First-principles data

At the GGA-PBEsol level, a Re dopant on an In site (ReIn) in monoclinic Ge2In2O7 (1 out of 6) (remark: doubtful: the moment doesn't fit the electron count, so bands are partly filled on this k-mesh) shows a theoretical largest gap near E_F of 1.911 eV and a theoretical gap between the highest occupied and lowest unoccupied levels of 0.000 eV. In experiments on undoped Ge2In2O7 (C2/m), the band gap is 4.43 eV. At the HISS level, a C dopant on a N site (CN) in NO2TiY (space group I212121, orthorhombic) (1 out of 8) shows a theoretical largest gap near E_F of 1.863 eV, a theoretical gap between the highest occupied and lowest unoccupied levels of 1.863 eV, a total magnetization of the cell of 1 μ_B and a largest local spin magnetic moment μ_spin of 0.466 μ_B. At the TASK level, As5Te7I (space group P1) shows a theoretical largest gap near E_F of 0.589 eV and a theoretical gap between the highest occupied and lowest unoccupied levels of 0.589 eV. At the optB88-vdW level, AsCa2H (space group Cmcm, orthorhombic) shows a theoretical largest gap near E_F of 1.078 eV and a theoretical gap between the highest occupied and lowest unoccupied levels of 1.078 eV. According to HSE06, an Ag dopant on a Hg site (AgHg) (site 4 of 7) in CdHg7S4Se4 (space group Pm, monoclinic) (1 out of 14) has a theoretical largest gap near E_F of 0.205 eV and a theoretical gap between the highest occupied and lowest unoccupied levels of 0.000 eV. According to HSE06, F substituting for O (next to 2 Cd, 1 Ga and 1 In) in CdInGaO4 (space group Cm) (1 in 16) has a theoretical largest gap near E_F of 1.506 eV and a theoretical gap between the highest occupied and lowest unoccupied levels of 0.000 eV. According to DSH, Nb substituting for In in CdIn2O4 (space group I41/amd) (1 in 8) (remark: doubtful: the moment doesn't fit the electron count, so bands are partly filled on this k-mesh) has a theoretical largest gap near E_F of 2.527 eV, a theoretical gap between the highest occupied and lowest unoccupied levels of 0.000 eV, a total magnetization of the cell of 1.5 μ_B and a largest local spin magnetic moment μ_spin of 0.584 μ_B. According to HSE06, a vanadium dopant on a Ta site in M'-O4TaY (space group P2/c, monoclinic) (1 out of 4) has a theoretical largest gap near E_F of 4.143 eV and a theoretical gap between the highest occupied and lowest unoccupied levels of 4.143 eV. As measured, O4TaY (P2/c) has an optical gap of 5.1 eV (at an unstated temperature, from absorption and luminescence, on a powder). According to HSE06, Ga substituting for Ta in B-Ta2O5 (space group C2/c) (25% Ga) has a theoretical largest gap near E_F of 2.389 eV, a theoretical gap between the highest occupied and lowest unoccupied levels of 2.389 eV, a total magnetization of the cell of 2 μ_B and a largest local spin magnetic moment μ_spin of 0.809 μ_B. As measured, Ta2O5 (phase not stated) has a band gap of 4.0 eV (n-type). At the LDA+U level, Mg3ZnO4 (space group P-43m) shows a theoretical largest gap near E_F of 2.787 eV and a theoretical gap between the highest occupied and lowest unoccupied levels of 2.787 eV. At the HSE06 level, Cl2LiO4Sb3 (space group Amm2, orthorhombic) shows a theoretical largest gap near E_F of 2.942 eV and a theoretical gap between the highest occupied and lowest unoccupied levels of 2.942 eV. According to r²SCAN+rVV10, Cl2Ni (space group P63mc, hexagonal) has a theoretical largest gap near E_F of 2.222 eV and a theoretical gap between the highest occupied and lowest unoccupied levels of 2.222 eV. As measured, Cl2Ni (phase not stated) has a band gap of 4.7 eV (charge-transfer gap).